DFT results

formula & space group & case & theory & ΔE_f [eV per atom] & experimental value \\
\hline
delafossite CuGaO2 & R-3m & - & r2SCAN+rVV10 & -1.55 & - \\
HfGe15Te8Se8 & P1 & - & DFT (r2SCAN) & -0.13 & - \\
BaRuTeO6 & P312 & - & DFT (r2SCAN) & -1.71 & - \\
K5CuAs2 & P6_3/mmc & - & r2SCAN+rVV10 & -0.46 & - \\
YWN2 & Pnma & - & DFT (r2SCAN) & -1.26 & - \\
Sr3PbZr4(AsO4)8 & C2/m & without spin polarization & r2SCANh & -2.29 & - \\
BiPd2Te3 & P-3m1 & - & r2SCAN+rVV10 & -0.33 & - \\
ScCo3P2 & C2/m & - & DFT (r2SCAN) & -0.86 & - \\
Y3ScO & Pm-3m & without spin polarization & r2SCAN+rVV10 & -1.21 & - \\
Ti5NbC3 & C2/m & - & DFT (r2SCAN) & -0.71 & - \\
SrPd6Ga4 & P-6m2 & - & DFT (r2SCAN) & -0.74 & - \\
Li2SiO3 & Cmc2_1 & - & r2SCAN+rVV10 & -2.77 & formation enthalpy -1648 kJ/mol (powder, 298.15 K, hydrofluoric acid solution calorimetry) \\
Be2SnSiP4 & I-4 & - & r2SCAN+rVV10 & -0.36 & - \\
ZnInAlS4 & I-4 & - & r2SCAN+rVV10 & -1.01 & - \\
LaPdCu & P-62m & - & DFT (r2SCAN) & -0.53 & - \\
ZnGa4P4S & R3m & - & DFT (r2SCAN) & -0.60 & - \\
D022 HfGa3 & I4/mmm & - & DFT (r2SCAN) & -0.41 & formation enthalpy -169 kJ/mol, or -0.439 eV per atom (give or take 0.028, by direct synthesis calorimetry) \\
V3Sb4 & C2/m & - & r2SCAN+rVV10 & -0.26 & - \\
BaNb15N20 & Cm & - & DFT (r2SCAN) & -1.07 & - \\
CaCuSn3 & I4mm & - & r2SCAN+rVV10 & -0.26 & - \\
SmNbRu2 & P4/mmm & - & DFT (r2SCAN) & -0.29 & - \\
ordered Hg0.2Cd0.8Te & R3m & - & HSE06+D3 & -0.41 & - \\
La3Co4Si4 & I-43m & - & DFT (PBEsol) & -0.70 & - \\
YIn7Al24P32 & P-43m & - & r2SCANh & -0.68 & - \\